First-principles data

| compound | symmetry | case | measured | theory | mean atomic volume [Å^3/atom] |
|---|---|---|---|---|---|
| cobalt platinum silicide (Co3Pt2Si5) | P4/mmm, tetragonal | - | - | PBEsol | 11.9 |
| calcium tin oxide (Ca2SnO4) | Pbam, orthorhombic | (010) biaxial strain, ε = -1.5% | unstrained Ca2SnO4 (Pbam): volume = 13.02 Å³/atom (diffraction) | r2SCAN | 12.9 |
| intermetallic ZrTiTa12W2 | Fm-3, cubic | +2% uniaxial strain parallel to [110] | - | EAM (force field) | 18.7 |
| LaSH | P-6m2, hexagonal | under an applied pressure of 12 GPa | - | MACE-MPA-0 (machine-learned potential) | 16.1 |